DFT results

Ag2CoSn [Fm-3m, cubic]; SevenNet-0 (machine-learned potential); elastic stiffness c11: 69.23 GPa; elastic stiffness c12: 108.3 GPa; elastic stiffness c44: 12.14 GPa
corundum-type In2O3 [R-3c], -1% biaxial strain in the (0001) plane; WC; calculated Eg: 0.92 eV [experiment: unstrained In2O3 (corundum type, R-3c): band gap 3.0 eV (approximate)]
HfNbO4 [Pc, monoclinic]; SevenNet-l3i5 (machine-learned potential); bulk modulus K: 182 GPa
HfNiSi2 [Pmn21], -1.5% uniaxial strain along [100]; DFT (PBE); unit-cell edge length a: 3.808 Å; b-axis lattice constant: 5.745 Å; unit-cell parameter c: 5.186 Å; ρ: 8.589 g/cm^3; average nearest-neighbor distance: 2.454 Å; minimum first-shell coordination distance d_min of Ni: 2.362 Å
RuNi2Cu [P-6m2, hexagonal]; PET-OMat-S (machine-learned potential); V/N: 12.0 A^3/atom
AlB2N2P [Cm, monoclinic]; rVV10; unit-cell edge length a: 5.229 Å; b-axis lattice constant: 7.214 Å; unit-cell parameter c: 4.961 Å; ρ: 2.168 g/cm^3; average nearest-neighbor distance: 1.605 Å; cell angle beta (conventional cell): 118.3 deg
Ti3C2 MXene [P63/mmc]; DFT-LDA; DOS within ~0.2 eV of EF: 0.378 states/eV per atom
SrYCoO4 [Cmcm, orthorhombic], ordered Amm2 structure with 78% unlike-atom pairs; DFT-LDA; DOS within ~0.4 eV of EF: 0.431 states/eV per atom; spin polarization P close to the Fermi level: -53.79 %; highest spin moment of any atom: 0.808 μ_B
Mn2CoPdSb2 [R3m, rhombohedral]; DFT (PBEsol); calculated Eg: 0.00 eV
TiPtSTe3, freestanding sheet, both in-plane lattice constants changed by -0.75%; r2SCAN+rVV10 (remark: doubtful); electron work function: 4.43 eV
WN [P63mc]; r2SCAN+rVV10 (remark: doubtful); mean carrier speed at the Fermi energy: 4.149 10⁵ m/s
Si2GeN4 [P1], -0.5% uniaxial strain along [010]; DFT (r2SCAN); min. optical phonon freq. at Γ (imag. as negative): 152.4 cm-1; direction-averaged optical dielectric constant: 4.256; orientationally averaged refractive index in the long-wavelength limit: 2.063
ordered Cd0.5Zn0.5S [R-3m, rhombohedral]; DFT (PBE); V/N: 18.7 A^3/atom
ordered Sn0.5Si0.5O2 [Cmmm, orthorhombic], -2% (001) biaxial strain; DFT (PBEsol) (remark: without LO-TO splitting); top zone-centre optical mode: 869 cm-1
ordered Mg0.5Zn0.5Te [Cm, monoclinic]; DFT (r2SCAN); CBM effective mass: 0.17 m_e
Cd3Se2Te [Cmc21, orthorhombic], -2% (010) biaxial strain; DFT (PBEsol); maximum first-shell bond length around cadmium: 2.777 Å; strain component in the direction normal to (010): 1.731 %
NaSc2AuO4 [C2/m, monoclinic]; DFT (PBE); calculated Eg: 2.38 eV
GaAl2N3 [I-4m2, tetragonal]; DFT (PBEsol); min. optical phonon freq. at Γ (imag. as negative): 211.3 cm-1; direction-averaged optical dielectric constant: 4.988
W2SiC [P4/mmm], on the lattice of Ta2SiC; PET-OMAD-S (machine-learned potential) (remark: without LO-TO splitting); top zone-centre optical mode: 446 cm-1
Zr2WMo3N6 [P3m1], +2% biaxial strain in the (11-20) plane; DFT (r2SCAN); DOS within ~0.4 eV of EF: 0.375 states/eV per atom; strain energy per atom: 17.07 meV atom⁻¹; average of the two in-plane principal stresses (tension taken as positive): 12.73 GPa
IrPt2NiSi4 [Pm], -3% biaxial strain in the (100) plane; PET-OMat-S (machine-learned potential); V/N: 13.9 A^3/atom
HfTaTi2Si4 [Pmmm, orthorhombic], P = 3 GPa; DFT (PBEsol); DOS within ~0.2 eV of EF: 0.548 states/eV per atom
ZnIn2S4 [P63mc], -2% uniaxial strain along [1-100]; PBE+D3(BJ); mean strain normal to the load axis: 0.628 %
TiSiO4 [C2, monoclinic], (001) biaxial strain, ε∥ = +1.5%, ε⊥ = 0; WC; calculated Eg^dir: 3.740 eV
BaPbHf2O6 [Cm]; DFT (r2SCAN) (remark: doubtful); directional harmonic mean hole mass ⟨1/mh*⟩⁻¹: 1.684 m_e
ordered In0.5Ga0.5S, freestanding sheet, uniaxially strained in-plane by +3%, normal to a shortest lattice vector; DFT (PBEsol) (remark: doubtful); electron affinity χ: 4.43 eV
In2NiSn [Fm-3m, cubic]; PET-OMat-S (machine-learned potential) (remark: without LO-TO splitting); top zone-centre optical mode: 108 cm-1
NbMo2Al6 [C222, orthorhombic]; DFT (r2SCAN); ρ: 5.258 g/cm^3; average nearest-neighbor distance: 2.646 Å; unit-cell edge length a: 4.879 Å; b-axis lattice constant: 8.442 Å; unit-cell parameter c: 6.850 Å; mean distance between the molybdenum site and the 10 closest atoms: 2.749 Å
alpha-MoCl3 [C2/m, monoclinic], -3.6% (001) biaxial strain; DFT-LDA; highest spin moment of any atom: 1.369 μ_B
InAs [Immm, orthorhombic]; DFT (PBEsol); V/N: 22.6 A^3/atom [experiment: InAs (F-43m): volume 27.79 Å³/atom (diffraction)]
TaAlN2 [P-6, hexagonal]; DFT (PBE); DOS within ~0.4 eV of EF: 0.202 states/eV per atom
GaB2P3 [I-4m2, tetragonal]; DFT (PBE); formation energy: -0.23 eV/atom